crystal	symmetry	case	method	remark	result	observed
CoPd	P-6m2	-0.75% axial strain in the [0001] direction	MACE-MPA-0 (machine-learned potential)	-	volume per atom 13.4 Å^3/atom	-
Na2ZnHfO4	C2/m	strained +1.2% in shear between [010] and [100]	LDA	-	calculated band gap 2.85 eV	-
orthorhombic NiGe	Pnma	+2.25% shear strain between [010] and [001]	RPBE	-	N(E) within ~0.2 eV of EF 0.296 states/eV per atom	-
YScAlN3	C2/m	-	PBE	-	calculated band gap 0.42 eV	-
ordered Ga0.75Al0.25P0.5As0.5	Cm	+0.75% axial strain in the [001] direction	HSEsol	-	calculated band gap 1.76 eV	-
hexagonal gallium nitride	-	-	WC	-	volume per atom 11.8 Å^3/atom	volume 11.52 Å³/atom (diffraction)
Zn2NCl	R3m	-	r²SCAN+rVV10	-	calculated lowest direct band-gap energy E_dir 0.285 eV	Zn2NCl (Pna21): band gap 3.21 eV
Sr2TaSnO6	P4/mmm	-	PBE	-	formation enthalpy -2.52 eV atom⁻¹	-
ordered Sn0.2Si0.8C	Imm2	biaxially strained by +1% in the (001) plane	GFN1-xTB (tight binding)	doubtful	average electron effective mass 0.46 m_e	-
defect pyrochlore CsW2O6	-	biaxially strained by +1% in the (001) plane	LDA	doubtful: the average over energy may be far from the value at the Fermi level itself, and can even change the other way	N(E) within ~0.4 eV of EF 0.503 states/eV per atom	-
AlB2-type ZrB2	P6/mmm	-2.4% biaxial strain in the (0001) plane	PBE	-	volume per atom 9.9 Å^3/atom	unstrained ZrB2 (P6/mmm): volume 10.18 Å³/atom (diffraction)
cubic perovskite BaMoO3	Pm-3m	biaxially strained by +1% in the (110) plane	PBEsol	-	elastic strain energy 2.489 meV/atom; ⟨σ∥⟩ (tension positive) 3.238 GPa	-
W4S5Te3	Pm	-	SevenNet-0+D3(BJ) (machine-learned potential)	-	bulk elastic modulus 49 GPa	-
alpha-AgF2	Pbca	+3% biaxial strain in the (001) plane, other dimensions held	optB88-vdW	-	N(E) within ~0.4 eV of EF 0.519 states/eV per atom; elastic strain energy 9.363 meV/atom; ⟨σ∥⟩ (tension positive) 4.078 GPa	-
ordered Ba0.5Sr0.5TiO3	Amm2	biaxially strained by +1% in the (010) plane	rigid-ion Morse (force field)	doubtful	volume per atom 12.6 Å^3/atom	-
La2CuTiSe6	Fm-3m	-	MACE-MPA-0 (machine-learned potential)	-	volume per atom 23.9 Å^3/atom	-
titanium orthosilicate (TiSiO4)	Cmmm	biaxially strained by -1.5% in the (010) plane	PBE	-	elastic strain energy 9.907 meV/atom; ⟨σ∥⟩ (tension positive) -11.62 GPa	-
ordered AlAs0.75Sb0.25	R3m	(10-10)-plane biaxial strain: +3.6%, cell clamped out of plane	PBEsol	-	elastic strain energy 29.08 meV/atom; ⟨σ∥⟩ (tension positive) 4.932 GPa	-
ordered HfSe0.75S1.25	Cm	Cm-ordered, unlike-pair fraction 58%	rev-vdW-DF2	doubtful: it includes the strain energy of another functional's geometry	formation enthalpy -1.66 eV atom⁻¹	-
YLuO3	P3m1	-	PBE	-	θD from the mean sound velocity 322.5 K	-
bromine trifluoride (BrF3)	Cmc21	+3% uniaxial deformation along [001], cell otherwise fixed	rev-vdW-DF2	-	calculated lowest direct band-gap energy E_dir 2.318 eV	-
ordered Li0.5K0.5F	P4/mmm	-	PBEsol	-	volume per atom 14.9 Å^3/atom	-
In2SbF	P-6m2	at a pressure of 2 GPa	rev-vdW-DF2	-	volume per atom 23.2 Å^3/atom	-
bismuth tungstate (Bi2WO6)	Cmce	+2% uniaxial deformation along [001], cell otherwise fixed	PBEsol	-	avg. NN distance rNN 2.057 Å; shortest O nearest-neighbour distance 1.892 Å; longest O–neighbour distance in the first coordination sphere 2.384 Å	-